| Crystal | Space group | Case | Functional | Result | experiment |
|---|---|---|---|---|---|
| Sb2O3 | Iba2 | - | DFT-HSE06 | theoretical direct gap Eg^dir 3.32 eV | Sb2O3 (Pccn): optical gap 3.32 eV (taking the transition as direct, at an unstated temperature, by diffuse reflectance, on a powder) |
| KTaO3 | Pm-3m | - | r2SCAN+rVV10 | D_calc 7.05 g/cc; energy above the convex hull of competing phases -100 meV atom⁻¹; cohesive energy 6.55 eV/atom | density 7.015 g/cm³ (cubic, single crystal) |
| Cs2MgBrCl3 | Pnma | - | DFT-r2SCAN | theoretical Eg 5.5 eV | - |
| Nb2W2Co3 | P6/mmm | - | DFT-r2SCAN | V/N 14 Å3/atom | - |
| LaRhSn2 | Cmcm | - | DFT-r2SCAN | G 34 GPa; Young's modulus (Y) 90 GPa | - |
| WBe6Al2C6 | R-3 | - | DFT-r2SCAN | net magnetization 0.0 μ_B/atom | - |
| NaHg2O2I | P6_222 | - | r2SCAN+rVV10 | static εr 9 | - |
| AcMn7O12 | Im-3 | double counting: following, kelvin: 600 | PBEsol+DMFT at 600 K | magnetic-ion character at the poorer band edge in DMFT, set to 0 if gapless or if a wide band determines the gap 0.0 %; DMFT average long-lived local moment per Mn atom 3.9 μB | - |
| KVBr3 | P21/c | - | DFT-r2SCAN | net magnetization 0.0 μ_B/atom | - |
| LiRhAl2 | Fm-3m | - | DFT-r2SCAN | bulk elastic modulus 130 GPa | - |
| MnFeCoAs | F-43m | - | DFT-r2SCAN | D_calc 8.82 g/cc; energy above the convex hull of competing phases 279 meV atom⁻¹; cohesive energy 3.93 eV/atom; DOS(EF) 0.39 per eV per atom | - |
| Hf5Ge3C | P6_3/mcm | - | DFT-r2SCAN | enthalpy of formation -0.9 eV/atom | - |
| Fe2VO5 | Cc | - | r2SCAN+U | D_calc 4.87 g/cc; energy above the convex hull of competing phases 19 meV atom⁻¹ | - |
| ZrCoAl | Cmcm | - | DFT-r2SCAN | enthalpy of formation -0.4 eV/atom | - |
| Li2ZnGeS4 | Pc | - | r2SCAN+rVV10 | theoretical Eg 3.1 eV | band gap 3.49 eV (β, monoclinic) |
| LiGa4VO8 | C2/m | - | r2SCAN+U | net magnetization 0.0 μ_B/atom | - |
| SnP2Se6 | R3 | - | r2SCAN+rVV10 | net magnetization 0.0 μ_B/atom | - |
| KBeVO4 | P-3m1 | - | r2SCAN+rVV10 | V/N 14 Å3/atom | - |
| AgAsO3 | R-3 | - | DFT-r2SCAN | mean sound velocity (Debye average) 2.21 km/s; highest acoustic velocity v_max over all propagation directions 6.34 km/s; speed of the slowest acoustic mode in its slowest direction 1.07 km/s; Zac (polycrystalline) 33.1 MRayl; Cahill–Watson–Pohl κL,min at T = 300 K 0.91 W m-1 K-1 | - |
| CaZn2P2 | P-3m1 | - | DFT-r2SCAN | net magnetization 0.0 μ_B/atom | - |
| Gd4PdSb4 | R3m | - | DFT-r2SCAN | D_calc 7.82 g/cc; energy above the convex hull of competing phases 23 meV atom⁻¹; cohesive energy 4.65 eV/atom; DOS(EF) 0.15 per eV per atom | - |
| TiP2O7 | Pa-3 | - | DFT-r2SCAN | net magnetization 0.0 μ_B/atom | - |
| MgCoWCl7 | C2/m | - | r2SCAN+U+rVV10 | V/N 23 Å3/atom | - |
| CuNi4O5 | C2/m | - | DFT-r2SCAN | V/N 9 Å3/atom | - |